CdPbS₂ (#1) | GGA-PBEsol | lattice constant a 3.996 Å | lattice constant b 6.918 Å | lattice constant c 10.55 Å
gurimite (V₂Ba₃O₈), Ru-on-vanadium substitution, 1 out of 8 | HSE (remark: doubtful) | calculated widest gap near the Fermi level 1.799 eV; vs experimental value: undoped V2Ba3O8 (R-3m): band gap 3.57 eV (powder, UV-vis diffuse reflectance)
At (#64), two-dimensional (2D) nanosheet, layer number N = 1 | HSE06+D3 | calculated smallest direct gap 1.698 eV
RhSr₂BaO₅ (#71), (100) slab, thickness t = 7.6 Å | HSE | electron affinity 2.58 eV
Ba2Au3Sn4Bi (P-4m2), neutral Ba interstitial, 30-atom cell, from the pure elements | GGA-PBEsol (remark: doubtful) | formation energy 0.84 eV
Y₄SrSe₅ (#12), (100) slab, thickness t = 11.8 Å | BEEF-vdW (remark: doubtful: it includes the strain energy of another functional's geometry) | surface energy 0.88 J/m2
YLaSeS (#160), Sc-on-Y substitution, 1 out of 7 | GGA-PBEsol | substitution energy 0.51 eV
Ni₄PdCoPt₂Si₄ (#107) | vdW-DF-C09 | density of states within about 0.4 eV of the Fermi level 0.390 states/eV per atom | energy of mixing from PtPdNi2Si2 and PtCoNi2Si2 in the P4mm structure -1.615 meV/atom
Co2NiB (I-4) | PET-OMat-S (machine-learned potential) | formation energy -0.17 eV/atom
Ga₂InB₂P₅ (#160), (112̄0) slab, thickness t = 7.3 Å | r2SCAN+D3(BJ)-ATM | electron affinity 4.39 eV
Ta2VMo3 (R-3m) | OFR2 (remark: doubtful: it includes the strain energy of another functional's geometry) | formation energy -0.05 eV/atom
half-Heusler IrZrAs (#216), (110) slab, thickness t = 4.3 Å | r²SCAN | electron affinity 3.67 eV
Sn₃GeS₄Se₄ (#6) | OFR2 (remark: doubtful: it includes the strain energy of another functional's geometry) | formation energy -0.38 eV/atom
CdSnSb2 (I-42d) | GGA-PBEsol | volume 34.2 Å³/atom
Ni₄PtCo₂ (#44), (100) slab, thickness t = 3.8 Å | EAM (force field) | surface energy 2.38 J/m2
PtCs₂F₄Cl₂ (#139), (100) slab, thickness t = 7.0 Å | GGA-PBEsol | surface energy 0.14 J/m2